According to DFT (PBE), Na2NiO2 (Immm) has an average volume per atom of 12.6 Å^3/atom. Measurements on Na2NiO2 (Cmc21) find a volume of 11.84 Å³/atom (diffraction).
At the DFT-LDA level, CsNbWO6 (Imma) shows a calculated direct band gap of 2.909 eV.
According to DFT (PBEsol), ordered Ta0.5Nb0.5N (Imm2) has an incompressibility of 351 GPa.
According to PBE+D3(BJ), ZrSSe (C2/m) (at the lattice parameters of SnSSe) has a calculated direct band gap of 0.354 eV.